- rocksalt GeSe: LDA bulk modulus 68 GPa [expt.: GeSe (Pnma): bulk modulus 37.9 GPa]
- erbium tantalum oxide (ErTaO4) (I-4m2): PBEsol lattice constant a 3.987 Å, lattice constant c 10.91 Å, density 7.891 g/cm³, mean distance to the nearest neighbour 2.009 Å
- ordered Si0.5Sn0.5 (Pmma), biaxial ε∥ = -2.4%, (001) plane: PBEsol (remark: without LO-TO splitting) top optical phonon 434 cm⁻¹
- β-brass (CuZn) (Pm-3m): r2SCAN volume 12.5 Å³ per atom [expt.: volume 12.77 Å³/atom (diffraction)]
- ordered Si0.5Ge0.5 (P6_3/mmc), 4 GPa: LDA volume 16.5 Å³ per atom
- lithium bismuth telluride (Li3BiTe3) (R3c): PET-MAD-S 1.6+D3(BJ) (machine-learned potential) elastic constant C44 9.04 GPa
- BaSrBi (Imm2), -3.6% biaxial strain in the (100) plane: PBE longest distance from Bi to its first shell of neighbours 3.778 Å, strain normal to the (100) plane 2.034 %
- Ca2MgZn3O6 (R3): SevenNet-l3i5 (machine-learned potential) energy of formation -2.07 eV per atom